First-principles data

Crystal, Symmetry, System, Theory, Remark, Result, observed
NiIr₂Ba, "R3m, no. 160", -, WC, -, calculated band gap 0.00 eV, -
CrAs₂, "P6̄m2, no. 187", -, MACE-MPA-0 (machine-learned potential), doubtful: it relaxed to a cell whose proportions differ from the given one's by over 8%; without LO-TO splitting, maximum zone-center phonon frequency (no LO-TO splitting) 191 cm⁻¹, -
MnPd2In, Fm-3m, -, DFT-r2SCAN, -, density of states within about 0.2 eV of the Fermi energy 0.407 states/eV per atom; average electron speed at the Fermi level 8.612 10⁵ m/s; near-E_F spin polarization -17.06 %; largest atomic spin magnetic moment 4.304 Bohr magnetons, "ordered moment 4.3 μB (powder, for Mn, neutron diffraction)"
Al3Tl2P3S3, Pm, -, PET-OMAD-S+D3(BJ) (machine-learned potential), -, G_H 19.65 GPa; polycrystalline Young's modulus (Hill) 51.79 GPa; polycrystalline Poisson's ratio ν (Hill average) 0.318; longitudinal wave speed c_L in a polycrystal 4.015 km s⁻¹; shear sound speed (polycrystalline) 2.076 km s⁻¹; elastic-constant Debye temperature T_D 245.2 K, -
zinc-blende MgTe, -, "+2.4% uniaxial strain along [110], other dimensions held", HSE06+BSE, -, index of refraction at 589 nm (excitons included) 2.782, -
LaCuO2, C2/m, -, MACE-MPA-0+D3(BJ) (machine-learned potential), -, volume 18.0 Å3/atom, LaCuO2 (R-3m): volume 18.10 Å³/atom (diffraction)
Cd₅Hg₃S₅Se₃, "P3m1, no. 156", -, DFT-r2SCAN, -, volume 26.9 Å3/atom, -
Ag5Zn, P-6m2, -, DFT-r2SCAN, -, calculated density 9.951 g/cm³; average nearest-neighbor distance 2.818 Å; a-axis lattice constant 2.893 Å; lattice parameter c 13.92 Å; avg. NN distance at the Ag site (12 neighbors) 2.888 Å, -
Au₅Sc, "P4/mmm, no. 123", on the lattice of YAu5, MS2, -, density of states within about 0.2 eV of the Fermi energy 0.365 states/eV per atom, -
Pd2SiGe2, Cm, -, BEEF-vdW, -, formation energy per atom -0.15 eV per atom, -
InGaPBi, "P3m1, no. 156", -, DFT-r2SCAN, -, volume 28.6 Å3/atom, -
Nb2ZrC3, Immm, -, DFT-r2SCAN, -, density of states within about 0.2 eV of the Fermi energy 0.307 states/eV per atom; unscreened plasma energy averaged over polarisation directions 6.129 eV; mean ρ_0 × λ over crystal directions 9.962 10⁻¹⁶ Ω m², -